Crystal; Space group; Case; Method; Remark; Result; measured
MgSbF5; P21/c; +0.8% biaxial strain in the (010) plane; HSE06@PBE; -; calculated band gap 5.59 eV; -
Co2PdSi6; Immm; -; GGA-PBE; -; "density 5.223 g/cm³; mean distance to the nearest neighbour 2.344 Å; lattice constant a 3.829 Å; lattice constant b 5.696 Å; lattice constant c 11.45 Å; mean distance from the Pd site to its 8 nearest neighbours 2.494 Å"; -
MnCd3Te4; Pmm2; +1.5% (001) biaxial strain; B3LYP; -; calculated band gap 2.04 eV; -
MoW3S8; Pmm2; -; rev-vdW-DF2; doubtful; hole mass (harmonic mean over directions) 0.716 m_e; -
AlOCl (aluminum oxide chloride); Pmmn; -; PBE+D3(BJ); -; "lowest optical phonon at the zone centre (negative if imaginary) 121.7 cm⁻¹; mean electronic relative permittivity 3.066; long-wavelength refractive index (mean over directions) 1.751"; -
FeCr2S4 (iron thiochromite); Fd-3m; under uniaxial strain of -1.2% in the [110] direction; GGA-PBEsol; -; "density 4.219 g/cm³; mean distance to the nearest neighbour 2.252 Å; shortest distance from Fe to its first shell of neighbours 2.209 Å; longest distance from Fe to its first shell of neighbours 2.215 Å; mean transverse strain 0.355 %"; unstrained FeCr2S4 (spinel, Fd-3m): density = 3.832 g/cm³ (from unit cell)
Hf2NbCN2; Imm2; -; PET-OMAD-S (machine-learned potential); -; "shear modulus (Hill average) 159.1 GPa; Young's modulus (Hill average) 397.0 GPa; Poisson's ratio (Hill average) 0.248; longitudinal speed of sound in a polycrystal 6.300 km/s; transverse speed of sound in a polycrystal 3.648 km/s; elastic Debye temperature 536.5 K"; -
wurtzite lithium bromide; -; -; GW (G0W0 from PBE); -; calculated band gap 7.57 eV; LiBr (Fm-3m): band gap = 7.6 eV
AlGaO3; R-3; +1.6% biaxial strain parallel to (0001), zero out-of-plane strain; HSE06@PBE; -; calculated smallest direct gap 5.120 eV; AlGaO3 (alloy, R-3c): band gap = 6.45 eV (film, XPS energy-loss onset)
Cd6S5Se; P3m1; -; GGA-PBEsol; -; "lattice constant a 4.146 Å; lattice constant c 20.27 Å; density 5.027 g/cm³; mean distance to the nearest neighbour 2.529 Å; shortest distance from S to its first shell of neighbours 2.516 Å; longest distance from S to its first shell of neighbours 2.526 Å"; -
Tl (thallium metal); P6_3/mmc; -0.5% (0001) biaxial strain; PW91; doubtful: the k-mesh, or the interpolation on it, may be too coarse; volume 30.7 Å³/atom; unstrained Tl (P63/mmc): volume = 28.57 Å³/atom (297 K, diffraction)
MnHg5Se2Te4; Cm; -; MACE-MPA-0 (machine-learned potential); -; bulk modulus 37 GPa; -